DFT results

Crystal & System & Method & Result & lab value \\
\hline
pentlandite Co$_9$S$_8$ & uniaxially strained by -1% along [001] & DFT (PBEsol) & density of electronic states g(E) within roughly 0.4 eV on either side of the Fermi level 0.394 states/eV per atom; strain energy 0.959 meV per atom; uniaxial stress (tension positive) -2.249 GPa & - \\
alpha-Zr & uniaxially strained by +0.5% along [0001] & PET-OMAD-S (machine-learned potential) & mean atomic volume 22.5 Å³/atom & unstrained Zr (P63/mmc): volume 23.28 Å³/atom (diffraction) \\